- VCo<sub>3</sub> (space group #221): HSE06 calculated E<sub>g</sub> 0.00 eV
- Hf<sub>3</sub>NbO<sub>8</sub> (space group #115): MS2 (remark: doubtful: the average over energy may be far from the value at the Fermi level itself, and can even change the other way) average DOS within approximately ±0.4 eV of the Fermi level 0.306 states/eV per atom
- ZrCdAl<sub>2</sub> (space group #123): PBEsol bulk elastic modulus 105 GPa
- LiSb<sub>3</sub>O<sub>4</sub>Br<sub>2</sub> (space group #38), +2% (100) biaxial strain: r2SCAN direction-averaged hole mass m<sub>h</sub> (harmonic mean) 1.027 m_e, E(ε) − E(0) 5.320 meV per atom, average in-plane stress (tensile positive) 2.287 GPa
- Sc<sub>6</sub>TeSe (space group #38), +3% (001) biaxial strain: LDA (remark: doubtful: the average over energy may be far from the value at the Fermi level itself, and can even change the other way) average DOS within approximately ±0.2 eV of the Fermi level 1.295 states/eV per atom
- C6H4ClNO (space group P21): GW (G₀W₀@r²SCAN) calculated lowest direct bandgap 2.206 eV
- Mg<sub>2</sub>GeSiP<sub>4</sub> (space group #82): PET-OMat-S (machine-learned potential) elastic stiffness constant C<sub>44</sub> 47.35 GPa, Poisson's ratio (Voigt–Reuss–Hill average) 0.289, polycrystalline P-wave velocity 6.528 km/s, transverse wave speed c<sub>T</sub> in a polycrystalline solid 3.555 km/s, Θ<sub>D</sub> (elastic) 422.1 K
- ScGaNb2O8 (space group P-1), +4.5% biaxial strain in the (010) plane: HSE06 calculated E<sub>g</sub> 4.29 eV
- In<sub>7</sub>As<sub>3</sub>Bi<sub>4</sub> (space group #160): PBEsol heat of formation -0.01 eV atom⁻¹
- C<sub>13</sub>H<sub>10</sub>N<sub>4</sub>O<sub>5</sub> (space group #5), -3% (010) biaxial strain: r²SCAN+D3(BJ)-ATM cell volume per atom 9.3 Å3/atom [measured: unstrained C13H10N4O5 (C2): volume = 9.89 Å³/atom (120 K, diffraction)]
- Zr<sub>6</sub>GaAl (space group #187): vdW-DF-C09 average DOS within approximately ±0.2 eV of the Fermi level 0.855 states/eV per atom
- Au6Si2O7 (space group P2/c): r2SCAN average DOS within approximately ±0.4 eV of the Fermi level 0.179 states/eV per atom
- La<sub>2</sub>SiBr<sub>2</sub> (space group #166): optB88-vdW elastic stiffness constant C<sub>33</sub> 30.54 GPa, elastic stiffness constant C<sub>44</sub> 10.76 GPa, Poisson's ratio (Voigt–Reuss–Hill average) 0.262
- ScCd2TaO6 (space group P4/mmm): MACE-MPA-0 (machine-learned potential) heat of formation -2.26 eV atom⁻¹
- Fe4STe3 (space group P4mm), +3% biaxial strain in the (001) plane: rev-vdW-DF2 average DOS within approximately ±0.2 eV of the Fermi level 0.785 states/eV per atom, degree of spin polarisation around E<sub>F</sub> 9.05 %, maximum spin magnetic moment on a single atom 1.906 μ_B, magnetocrystalline anisotropy per atom (positive favours an easy axis over an easy plane) 0.066 meV per atom, magneto-crystalline anisotropy energy (MAE) per volume (positive values favour an easy axis) 0.509 MJ/m³, orbital contribution to the magnetic moment of the most magnetic element 0.046 μ_B
- PtAg3Cu4 (space group Pmm2), +1.5% biaxial strain in the (010) plane, other dimensions held: SevenNet-0 (machine-learned potential) E(ε) − E(0) 4.791 meV per atom, average in-plane stress (tensile positive) 3.317 GPa
- Ga<sub>6</sub>Al<sub>2</sub>N<sub>5</sub>Sb<sub>3</sub> (space group #160): HSE06 calculated E<sub>g</sub> 0.00 eV
- MgHg3Se3Te (space group Pmm2): N12 cell volume per atom 24.1 Å3/atom
- barium tin oxide (space group #148), at 10 GPa: HSE06 a-axis lattice constant 5.585 Å, c-axis lattice parameter 16.45 Å, mass density 6.816 g/cc, average nearest-neighbor distance ⟨d<sub>NN</sub>⟩ 2.130 Å [measured: BaSnO3 (Pm-3m) at ambient pressure: density = 7.23 g/cm³ (calculated from lattice parameter)]
- Hf<sub>9</sub>Ni<sub>11</sub> (space group #87): PET-OMAD-S (machine-learned potential) cell volume per atom 15.1 Å3/atom
- CuAu<sub>2</sub>In<sub>2</sub> (space group #164): PBEsol heat of formation -0.15 eV atom⁻¹
- La<sub>2</sub>Cu<sub>2</sub>Au<sub>3</sub> (space group #12): r2SCAN mean Cu-site bond distance (CN = 10) 2.933 Å
- LaAg<sub>3</sub>AuSi<sub>2</sub> (space group #38): PBEsol heat of formation -0.43 eV atom⁻¹
- Mg<sub>2</sub>HfIn (space group #123): PBEsol average DOS within approximately ±0.2 eV of the Fermi level 0.446 states/eV per atom, mean Fermi speed 5.082 10⁵ m/s
- BaCdIrZn<sub>6</sub> (space group #156): PET-OMat-S (machine-learned potential) (remark: without LO-TO splitting) highest-frequency Γ mode without LO–TO splitting 176 cm^-1
- tellurite (tellurium(IV) oxide), under uniaxial strain of -0.8% in the [001] direction: r²SCAN+D3(BJ) effective mass of electrons 0.52 m_e
- TaRh (space group #221), at the lattice parameters of ScRh: WC 589 nm reflectivity 32.35 %, 589 nm refractive index 2.478, extinction coefficient at 589 nm 1.599, 193 nm refractive index 1.038, extinction coefficient at 193 nm 2.723
- Co2CuAl4 (space group R-3m): LDA heat of formation -0.47 eV atom⁻¹
- Ga<sub>3</sub>AlN<sub>3</sub>P (space group #6): MGGAC effective mass of electrons 0.23 m_e
- CoCu3Ni4 (space group P4/mmm): EAM (force field) elastic stiffness constant C<sub>44</sub> 108.0 GPa, Poisson's ratio (Voigt–Reuss–Hill average) 0.290, polycrystalline P-wave velocity 5.315 km/s, transverse wave speed c<sub>T</sub> in a polycrystalline solid 2.888 km/s, Θ<sub>D</sub> (elastic) 427.9 K
- InSb<sub>4</sub>Te<sub>7</sub> (space group #164), +0.8% (0001) biaxial strain: r²SCAN+D3(BJ) cell volume per atom 32.3 Å3/atom
- Mg<sub>3</sub>Zn<sub>3</sub>S<sub>2</sub>Se<sub>4</sub> (space group #8): r2SCAN heat of formation -1.20 eV atom⁻¹